With vdW-DF3-opt2, we obtain for wurtzite GaN [P63mc] an a-axis length of 3.201 Å and a length of lattice vector c of 5.220 Å. Measurements on it find a = 3.19, c = 5.177 Å (hexagonal, polycrystal, powder X-ray diffraction).
With r²SCAN, we obtain for BiAgCs2Cl6 double perovskite an a-axis length of 10.827 Å. Measurements on it find a = 10.793 Å (cubic double perovskite, single crystal, 298 K, single-crystal X-ray diffraction).
With LDA, we obtain for β-MnS [F-43m] a volume of 14 Å³ per atom. When it is measured, the volume is 21.95 Å³/atom (diffraction).
With revPBE+D3, we obtain for α-KNO3 an electronic part of the relative permittivity (εel) of 2.05.
With HSEsol, we obtain for Nb2CAs MAX phase [P63/mmc] a volume of 14 Å³ per atom.
With revPBE+D3, we obtain for MnIrSn [F-43m] a volume of 19 Å³ per atom. Measurements on it find a volume of 19.69 Å³/atom (diffraction).
With HSEsol, we obtain for pyrite-type MnSe2 an a-axis length of 6.367 Å. Experiment gives MnSe2 (Pa-3) a = 6.417 Å (pyrite).
Calculations on Au2Lu [I4/mmm] with r2SCAN+D3 yield an a-axis length of 3.626 Å and a length of lattice vector c of 8.870 Å. Experiment gives it a = 3.623, c = 8.875 Å (MoSi2 type).
With r2SCAN+rVV10 with independent particles and G0W0's gap, at 589 nm, we obtain for B2 TlBr (on the r2SCAN+rVV10 structure) a refr. index of 2.39 and a n_max − n_min of 0.000. Measurements on it find a refractive index of 2.418 (cubic, at 589 nm).
Calculations on GaMnFe2 [Fm-3m] with r²SCAN yield an enthalpy of formation of -0.1 eV/atom.
With HSE06, we obtain for TmPO4 [I41/amd] (remark: the highest of several in any direction) a longitudinal-optical (LO) phonon frequency at the Brillouin zone center of 1211 1/cm.
With B3LYP, we obtain for Bi3TeO9B [P63] (on the r2SCAN structure) a calculated energy band gap of 4.5 eV.